When the (010) surface of V5Mo in C2/m (8.5 Å film) is calculated with HSE, the theoretical band gap is 0.0 eV.
When a (10-11) slab of Sc4S in #166 (d_slab = 8.8 Å) is calculated with r2SCAN+rVV10, the theoretical band gap is 0.0 eV.
We ran HSE on a (110) slab of ScTi4Ir5 in #123 (d_slab = 4.2 Å) and found that its theoretical band gap is 0.0 eV.
We ran HSE03 on a (110) slab of Al2Se3 in #44 (d_slab = 10.9 Å) and found that its theoretical band gap is 2.8 eV. In experiments on bulk Al2Se3 (wurtzite, P63mc), the band gap is 3.1 eV (298 K).
We ran r2SCAN+SOC on the (100) surface of Mg3Au2Zn2 in Cmmm (10.1 Å film) and found that its theoretical band gap is 0.0 eV.
When a (110) slab of BaCuAs in #109 (d_slab = 4.7 Å) is calculated with HISS, the theoretical band gap is 0.8 eV.
We ran HSE on Sr2MoO4 in #69 and found that its theoretical band gap is 0.0 eV. When Sr2MoO4 (I4/mmm) is measured, the band gap is 0 eV (a metal, no gap).
When NaH3ZnO3 in #106 is calculated with HSE, the theoretical band gap is 5.2 eV.
We ran HSE on a (11-20) slab of BaMoF6 in #166 (d_slab = 7.5 Å) and found that its theoretical band gap is 2.4 eV.
When ordered Ga0.6Al0.4As0.6P0.2Sb0.2 in #5 is calculated with GW (G₀W₀@r2SCAN), the theoretical band gap is 1.6 eV.
When RuGa2 in Fddd is calculated with mBEEF, the theoretical band gap is 0.2 eV. Experiment gives it an optical gap of 0.85 eV (298 K).
We ran GGA-PBEsol on Mg5ZrTa3 in #44 and found that its theoretical band gap is 0.0 eV.
When Pb5SnSe4S2 in #10 is calculated with HSE, the theoretical band gap is 0.4 eV.
When the (100) surface of Sc2SbSe in Pnma (10.2 Å film) is calculated with HSE, the theoretical band gap is 0.0 eV.
We ran WC on a (010) slab of Pb3SSe2 in #11 (d_slab = 4.3 Å) and found that its theoretical band gap is 1.5 eV.
We ran HISS on a (10-10) slab of ordered W1.5Mo1.5Al in #155 (d_slab = 8.1 Å) and found that its theoretical band gap is 0.0 eV.
We ran GGA-PBEsol on CuIrS2 in #12 and found that its theoretical band gap is 0.2 eV.
We ran HISS on the (100) surface of La4CoBi2 in I4/mmm (9.9 Å film) and found that its theoretical band gap is 0.0 eV.
When Ti2Ni2CuAl5 in #127 is calculated with HSE, the theoretical band gap is 0.0 eV.
We ran HSE on a (110) slab of IrRhZnSn in #216 (d_slab = 4.4 Å) and found that its theoretical band gap is 0.0 eV.
We ran HSE on a slab model of the (100) surface of Cu8Al (~8 Å slab cut parallel to {110} of the cubic parent structure, with Ni occupying the outermost Cu sites) and found that its theoretical band gap is 0.0 eV.
We ran r²SCAN on ordered In0.25Ga0.75P0.75Sb0.25 in #8 and found that its theoretical band gap is 0.0 eV.
When Ca4Cu3AgTe4F4 in #121 is calculated with SOGGA11-X, the theoretical band gap is 4.2 eV.
We ran HSE on Cs2PtF4Br2 in #139 and found that its theoretical band gap is 3.0 eV.